Simulation summary

## beryllium dichloride in P-3m1, trigonal
CHGNet 0.3.0+D3(BJ) (machine-learned potential) results
volume: 17.3 Å³/atom
experimental value: BeCl2 (Ibam): volume 22.58 Å³/atom (diffraction)

## Sn2GeSiO8 in Cmmm, orthorhombic, +4.5% equibiaxial strain in (001)
PBE results
longest distance from Sn to its first shell of neighbours: 2.234 Å
strain normal to the (001) plane: -2.505 %

## rhombohedral graphite (C) in R-3m, +1.5% biaxial strain in the (0001) plane, other dimensions held
rev-vdW-DF2 results
remark: without LO-TO splitting
top optical phonon: 1465 cm-1
experimental value: unstrained C (diamond, Fd-3m): highest zone-centre phonon 1332 cm⁻¹ (single crystal, Raman)

## CaSrPb2O6 in P4/mmm, tetragonal
PBEsol results
density: 7.133 g/cm³
mean distance to the nearest neighbour: 2.274 Å
lattice constant a: 5.945 Å
lattice constant c: 4.203 Å
mean distance from the Pb site to its 6 nearest neighbours: 2.102 Å

## LiFeNbO4 in Imma, orthorhombic, spin-polarized, FM
PBE results
lattice constant a: 5.990 Å
lattice constant b: 6.163 Å
lattice constant c: 8.744 Å
density: 4.521 g/cm³
mean distance to the nearest neighbour: 2.023 Å

## cubic caesium hexafluoroaluminate, +1% uniaxial deformation along [111]
RPBE results
mean electron mass: 0.46 m_e

## Ga3SeS2 in C2/m, -0.8% biaxial strain in the (010) plane
PBE+D3(BJ) results
longest distance from S to its first shell of neighbours: 2.357 Å
strain normal to the (010) plane: 0.318 %

## ordered In0.25Ga0.75N in P3m1, trigonal, +1% equibiaxial strain in (0001), other strain components zero
LDA results
theoretical band gap: 0.54 eV
experimental value: In0.25Ga0.75N (alloy, wurtzite, P63mc): band gap 2.71 eV (film, spectroscopic ellipsometry)